{"compound": "Hf2TiC3 (001)", "space_group": "No. 71", "system": "film thickness 19.1 Å", "method": "GGA-PBEsol", "electron work function [eV]": 3.45}
{"compound": "Bi2Te3-type In2Te3", "system": "2D sheet, 2 ML", "method": "r2SCAN+D3(BJ)", "electron work function [eV]": 5.37}
{"compound": "MoReS4", "space_group": "No. 8", "system": "2D sheet, 1-layer", "method": "optB88-vdW", "electron work function [eV]": 4.76}
{"compound": "HfMoSi (100)", "space_group": "No. 62", "system": "film thickness 10.4 Å", "method": "GGA-PBEsol", "electron work function [eV]": 3.42}
{"compound": "CoPdGe", "space_group": "P4/nmm", "system": "(100) surface, 7.1 Å film", "method": "GGA-PBEsol", "electron work function [eV]": 4.71}
{"compound": "hexagonal FeGe (10-10)", "system": "film thickness 14.3 Å", "method": "GGA-PBE", "electron work function [eV]": 4.39}
{"compound": "MnP-type NiGe (001)", "system": "film thickness 8.6 Å", "method": "GGA-PBE", "electron work function [eV]": 4.18}
{"compound": "GeSe2", "space_group": "P-3m1", "system": "sheet, 1 layer", "method": "optB86b-vdW", "electron work function [eV]": 5.72}
{"compound": "L12 ScPd3 (111)", "space_group": "No. 221", "system": "film thickness 4.6 Å", "method": "GGA-PBEsol", "electron work function [eV]": 4.57}
{"compound": "ScTaRu2Si2 (100)", "space_group": "No. 31", "system": "film thickness 6.0 Å", "method": "GGA-PBE", "electron work function [eV]": 4.36}
{"compound": "graphite (C)", "space_group": "No. 194", "system": "2D sheet, 1-layer", "method": "r2SCAN+rVV10", "remark": "doubtful", "electron work function [eV]": 4.28, "experimental value": "C (graphene, P63/mmc): work function = 4.6 eV (monolayer)"}
{"compound": "W", "system": "(110)-oriented slab, roughly 11 Å in thickness, outermost W sites occupied by Ta", "method": "GGA-PBE", "electron work function [eV]": 4.85}
{"compound": "corundum-type Ti2O3 (0001)", "space_group": "No. 167", "system": "film thickness 4.7 Å", "method": "DFT-LDA", "electron work function [eV]": 3.63, "experimental value": "Ti2O3 (R-3c): work function = 3.9 eV (single crystal, (10-12) face, UHV cleaved)"}
{"compound": "B20 MnSi", "space_group": "P213", "system": "(001) surface, 6.8 Å film", "method": "GGA-PBEsol", "electron work function [eV]": 4.37}
{"compound": "TiSe2", "system": "Sb-on-Ti substitution in a sheet, in-plane strain εxx = εyy = +3%, 25% Sb", "method": "GGA-PBEsol", "electron work function [eV]": 5.36}
{"compound": "Cu2Al3", "system": "(010) film, about 9 Å thick ({331} on the underlying cubic axes), with Mg for the outermost Al", "method": "RPBE", "electron work function [eV]": 3.60}
{"compound": "tetragonal WSi2 (001)", "system": "film thickness 3.9 Å", "method": "GGA-PBE", "electron work function [eV]": 4.52, "experimental value": "WSi2 (I4/mmm): work function = 4.7 eV (300 K)"}
{"compound": "Nb4CoSi (101)", "space_group": "No. 124", "system": "film thickness 3.9 Å", "method": "GGA-PBEsol", "electron work function [eV]": 4.24}
{"compound": "Fe2CoPd", "space_group": "P4/mmm", "system": "(110) surface, 7.8 Å film", "method": "GGA-PBE", "electron work function [eV]": 4.63}
{"compound": "NiAs-type RhBi (10-10)", "space_group": "No. 194", "system": "film thickness 14.5 Å", "method": "PW91", "electron work function [eV]": 4.31}
{"compound": "Hf3C2N", "system": "(001)-oriented slab, roughly 14 Å in thickness, outermost C sites occupied by B", "method": "GGA-PBEsol", "electron work function [eV]": 4.69}
{"compound": "Sc5InN6", "space_group": "C2/m", "system": "(010) surface, 4.8 Å film", "method": "GGA-PBE", "electron work function [eV]": 3.47}
{"compound": "TiAl", "system": "(110) film, about 10 Å thick ({100} on the underlying cubic axes)", "method": "WC", "electron work function [eV]": 4.07}
{"compound": "3R-NbS2", "system": "2D sheet, 4 ML", "method": "GGA-PBEsol", "electron work function [eV]": 6.17}